AgSbS (C2/m, No. 12) was studied in r2SCAN, where its volume equals 24.7 Å³ per atom.

Within HSE06, ZrTe (Fm$\bar{3}$m, No. 225) is found to have a density of electronic states g(E) within roughly 0.2 eV on either side of the Fermi level of 0.792 states/eV per atom and a Fermi velocity averaged over the Fermi surface of 7.699 10⁵ m/s.

Within r²SCAN+rVV10, HfTe$_2$ (P6$_3$mc, No. 186) (+1% biaxial strain in the (0001) plane) is found to have a lattice strain perpendicular to the (0001) planes of -0.574 %.

CsScSeTe (R3m) was studied in r2SCAN, where its calculated direct band gap equals 1.804 eV.

Within SevenNet-l3i5 (machine-learned potential), Mn4AlC (I422) is found to have a heat of formation of 0.19 eV atom⁻¹.

Within LDA, AuSnIn$_2$ (Pm, No. 6) is found to have a density of electronic states g(E) within roughly 0.2 eV on either side of the Fermi level of 0.378 states/eV per atom and a Fermi velocity averaged over the Fermi surface of 9.103 10⁵ m/s.

Within PET-OMAD-S (machine-learned potential), AgCuIn (I4mm, No. 107) is found to have a softest optical mode frequency at q = 0 (negative if unstable) of 111.6 cm⁻¹.

Rh4TiAl5 (P4/mmm) (on the lattice of Rh4CuAl5) was studied in HSE06, where its calculated energy band gap equals 0.00 eV.

Within r2SCAN, Cs2AuAs (Cmcm) (+1.5% biaxial strain in the (001) plane, other dimensions held) (remark: doubtful) is found to have a static ε$_r$ of 13.0.

Within r2SCAN, Y$_2$PdZnAl$_4$ (Amm2, No. 38) is found to have a room-temperature resistivity of 40.1 μΩ cm.

Within r2SCAN, delta-TaNO (+1.5% biaxial strain in the (001) plane) is found to have an energy difference ΔE with respect to the unstrained lattice of 7.073 meV atom⁻¹ and a mean in-plane stress (negative in compression) of 5.789 GPa.

Within evGW0@r²SCAN, Ga$_3$Al$_2$As$_3$P$_2$ (Cm, No. 8) (+1.5% shear strain between [001] and [010]) is found to have a calculated energy band gap of 1.95 eV.

Within HSE06, GaSc4PS2 (P2/m) is found to have a calculated energy band gap of 0.00 eV.

Within evGW0@PBEsol, Ba$_4$BiSbO$_8$ (Cmmm, No. 65) is found to have a calculated energy band gap of 2.95 eV.

Within LDA, Y$_2$Au$_2$Ga (Cmmm, No. 65) is found to have a density of electronic states g(E) within roughly 0.2 eV on either side of the Fermi level of 0.585 states/eV per atom.

Within AM05, WMoO$_6$ (R3m, No. 160) (+1% uniaxial strain along [0001]) is found to have an energy difference ΔE with respect to the unstrained lattice of 0.507 meV atom⁻¹ and a uniaxial tensile stress (negative in compression) of 1.441 GPa.

Within r2SCAN, HfZrAuZn (P4mm, No. 99) is found to have a calculated energy band gap of 0.00 eV.

Within r2SCAN, Pb$_2$BiI (R$\bar{3}$m, No. 166) is found to have a polycrystalline shear modulus in the Voigt-Reuss-Hill approximation of 16.18 GPa, an E$_{Hill}$ of 41.44 GPa, an elastic stiffness coefficient c$_{11}$ of 55.91 GPa, an elastic stiffness coefficient c$_{12}$ of 19.60 GPa, an elastic stiffness coefficient c$_{13}$ of 23.01 GPa and an elastic stiffness coefficient c$_{33}$ of 41.79 GPa.

When Co4N (Pm-3m) is measured, the ordered moment is 1.43 μB (film, for Co, 300 K, XMCD). Co4N (Pm-3m) (+3% biaxial strain in the (111) plane) was studied in TASK, where its density of electronic states g(E) within roughly 0.2 eV on either side of the Fermi level equals 0.904 states/eV per atom, its spin polarization around the Fermi energy equals -89.56 % and its highest spin magnetic moment among all atomic sites equals 2.084 μ_B.

Within HSE06, LiAgAl2Se4 (I-4) is found to have a heat of formation of -1.01 eV atom⁻¹.

Within r2SCAN, Pb$_5$GeTe$_6$ (C2/m, No. 12) is found to have a mean bond length between the Ge site and its 6 nearest neighbours of 3.081 Å.

Mg3Zn2Ag3 (P-62m) was studied in LDA (VWN), where its density of electronic states g(E) within roughly 0.2 eV on either side of the Fermi level equals 0.313 states/eV per atom.

Nb5Pt (Cmmm) was studied in HSE06, where its elastic Debye temperature θ$_D$ equals 333.3 K.

ZnHg$_3$S$_4$ (Amm2, No. 38) was studied in r2SCAN (remark: without LO-TO splitting), where its highest-frequency Γ mode without LO–TO splitting equals 311 cm⁻¹.

Sn$_2$O$_3$ (C2/m, No. 12) (-1% biaxial strain in the (001) plane) was studied in HSE06+D3(BJ), where its softest optical mode frequency at q = 0 (negative if unstable) equals 76.09 cm⁻¹.

BeHg$_3$S$_4$ (P$\bar{4}$3m, No. 215) was studied in HSE06, where its mass per unit volume equals 6.843 g/cc, its average nearest-neighbour interatomic distance equals 2.299 Å, its a-axis length equals 5.639 Å and its mean bond length between the Be site and its 4 nearest neighbours equals 2.144 Å.

SrMgInZn (R3m) (on the lattice of SrMgAgZn) was studied in r2SCAN, where its resistivity–mean free path product in the basal plane equals 15.69 10⁻¹⁶ Ω m² and its bulk resistivity × MFP, c direction equals 20.12 10⁻¹⁶ Ω m².

2H-ScCuO2 (P63/mmc) was studied in PBEsol, where its softest optical mode frequency at q = 0 (negative if unstable) equals 52.08 cm⁻¹, its average κ$_L$ at 300 K equals 16.78 W/m·K, its phonon thermal conductivity κ$_{ph}$ in the plane normal to c at 300 K equals 14.80 W/m·K, its κ$_L$ along the c axis at 300 K equals 20.74 W/m·K and its average lattice thermal conductivity of the isotopically pure crystal at 300 K equals 17.06 W/m·K.

Within r2SCAN, CoSi$_2$ (I4/mcm, No. 140) (at 3 GPa) is found to have a softest optical mode frequency at q = 0 (negative if unstable) of 182.2 cm⁻¹.

Within PET-MAD-S 1.6 (machine-learned potential), LuSeF (P-6m2) is found to have a volume of 17.4 Å³ per atom.

AuC$_2$N$_3$ (Cmcm, No. 63) (+1.2% biaxial strain in the (001) plane) was studied in r²SCAN+D3(BJ), where its calculated energy band gap equals 2.60 eV.

Within r²SCAN+D4, Mg$_6$SSe$_5$ (C2/m, No. 12) is found to have a mean electronic dielectric constant ε$_∞$ of 5.614 and a zero-frequency electronic refractive index (directional average) of 2.369.